crystal & symmetry & system & expt. & method & remark & result \\
\hline
CdHgTe2 & R3m & - & - & PW91 & - & atomic volume 36.5 Å³ per atom \\
YPt$_{5}$ & P6/mmm & - & - & PET-OMat-S (machine-learned potential) & - & formation energy per atom -0.70 eV/atom \\
AgCo$_{3}$InBi & P$\bar{6}$m2 & - & - & PBE & - & spin polarization around the Fermi energy -71.69 %; largest local spin magnetic moment μ$_{spin}$ 1.480 μB \\
Au$_{3}$Cu$_{3}$Sn$_{2}$ & P$\bar{6}$m2 & biaxially strained by +1% in the (0001) plane & - & r²SCAN+SOC & - & density of states within about 0.2 eV of the Fermi energy 0.260 states/eV per atom \\
MgLa$_{2}$TiO$_{6}$ & R$\bar{3}$ & using the MgLa$_{2}$WO$_{6}$ cell parameters & - & r²SCAN & - & calculated minimum direct energy gap 3.204 eV \\
Sr2HfNbO6 & #123 & - & - & SevenNet-0 (machine-learned potential) & without LO-TO splitting & highest Γ-point phonon frequency 714 cm^-1 \\
rock-salt SiC & Fm-3m & +1.2% uniaxial strain along [111] & unstrained SiC (R3m): volume = 10.35 Å³/atom (diffraction) & GFN1-xTB (tight binding) & - & atomic volume 9.3 Å³ per atom \\
TaNb$_{5}$C$_{6}$ & Pmm2 & using the TaNb$_{5}$N$_{6}$ cell parameters & - & PBEsol & - & average nearest-neighbour interatomic distance 2.215 Å; average distance from the C site to its 6 nearest neighbors 2.216 Å \\
Ag$_{8}$Cu$_{7}$Al & P3m1 & +0.75% [11$\bar{2}$0] uniaxial strain & - & PBE & - & mean transverse strain ε$_{trans}$ -0.280 % \\
LiPt7 & Fm-3m & -0.8% uniaxial strain along [110] & unstrained LiPt7 (Fm-3m): volume = 14.41 Å³/atom (diffraction) & r²SCAN & - & atomic volume 14.8 Å³ per atom \\
WMo3N4 & P3m1 & - & - & optB88-vdW & - & density of states within about 0.4 eV of the Fermi energy 0.384 states/eV per atom \\
SnO & - & 2D sheet, in-plane strain: +1%, biaxial & - & LDA & - & ionization potential (IP) 5.67 eV \\
Ge$_{4}$P$_{2}$BrCl & - & 2D sheet, +3% in-plane uniaxial strain perpendicular to the shortest lattice vector & - & r²SCAN & - & calculated minimum direct energy gap 1.621 eV \\
Fe$_{4}$Co$_{2}$PtNi & C2/m & biaxially strained by +2% in the (001) plane & - & PBE & - & first-shell Co bond distance (max.) 2.668 Å; perpendicular strain ε$_{⊥}$ along the (001) normal -1.412 % \\
Sn2SSe3 & - & sheet & - & HSEsol & - & calculated bandgap 1.41 eV \\
MnTe & P6$_{3}$/mmc & - & ordered moment = 5 μB (NiAs type, for Mn) & r²SCAN & - & largest local spin magnetic moment μ$_{spin}$ 4.297 μB \\
CuCr$_{2}$O$_{4}$ & Fd$\bar{3}$m & (111) in-plane biaxial strain of +1.5%, no out-of-plane cell relaxation & - & PBE & - & calculated bandgap 0.00 eV \\
Mg6ZnS7 & R-3m & -1% uniaxial strain along [0001] & - & PET-OMat-S+D3(BJ) (machine-learned potential) & - & strain-induced change in total energy 0.755 meV atom⁻¹; σ$_{uniaxial}$ (tensile > 0) -1.379 GPa \\
ordered Sb$_{2}$S$_{0.5}$Te$_{2.5}$ & Pm & - & - & r²SCAN+D3(BJ) & - & calculated minimum direct energy gap 0.319 eV \\
ZnGeN2 & R3m & - & - & PET-MAD-S 1.6 (machine-learned potential) & - & minimum optical phonon frequency ω$_{min}$ at the Γ point (imaginary modes negative) 133.0 cm^-1 \\
YBaCuFeO$_{5}$ & P4mm & [001] axis strained by +3%, remaining dimensions unchanged & - & revPBE & - & density of states within about 0.2 eV of the Fermi energy 0.204 states/eV per atom; spin polarization around the Fermi energy -14.61 %; largest local spin magnetic moment μ$_{spin}$ 3.180 μB \\
In$_{3}$GaTe$_{2}$Se$_{2}$ & P3m1 & - & - & PBE+D3(BJ) & - & atomic volume 30.6 Å³ per atom \\
Pd$_{2}$GeSi$_{2}$ & I4/mmm & - & - & r²SCAN & doubtful: it includes the strain energy of another functional's geometry & formation energy per atom -0.14 eV/atom \\
CoAgAl & I4mm & -1.6% [001] uniaxial strain & - & RPBE & doubtful & density of states within about 0.2 eV of the Fermi energy 0.482 states/eV per atom \\